orthorhombic perovskite CoNdO3 by r2SCAN+U => formation energy -2.5 eV per atom
Sc2Mg6Zr (P6/mmm) by r²SCAN => formation energy 0.0 eV per atom
Y3CaS4 (I4/mmm) by r²SCAN => formation energy -2.3 eV per atom
KC2O2N5 (P-1) by r²SCAN => formation energy 0.0 eV per atom
GdSn2 (Cmcm) by r²SCAN => formation energy -0.6 eV per atom
Pu4PI5 (C2/m) by r2SCAN+rVV10 => formation energy -1.4 eV per atom
Ga2InPd2Sr (P-3m1) by r²SCAN => formation energy -0.6 eV per atom
Bi2DyTl3S6 (C2/m) by r2SCAN+rVV10 => formation energy -0.9 eV per atom
Ga12RhMg6 (R-3) by r²SCAN => formation energy -0.1 eV per atom
Ga2U (P6/mmm) by r²SCAN => formation energy -0.4 eV per atom; vs measured: formation enthalpy = -121 kJ/mol (give or take 0.062, at 298 K, by liquid gallium solution calorimetry)
FrKSnO3 (C2/c) by r²SCAN => formation energy -1.7 eV per atom
GaInNb6 (R-3) by r²SCAN => formation energy -0.1 eV per atom
FrNpSe3 (Pm-3m) by r2SCAN+rVV10 => formation energy -1.4 eV per atom
Mn2S3 (R-3) by r²SCAN => formation energy -0.9 eV per atom
AgPt9Hf2 (P4/mmm) by r²SCAN => formation energy -0.8 eV per atom
Cu8P (I4/mmm) by r²SCAN => formation energy 0.0 eV per atom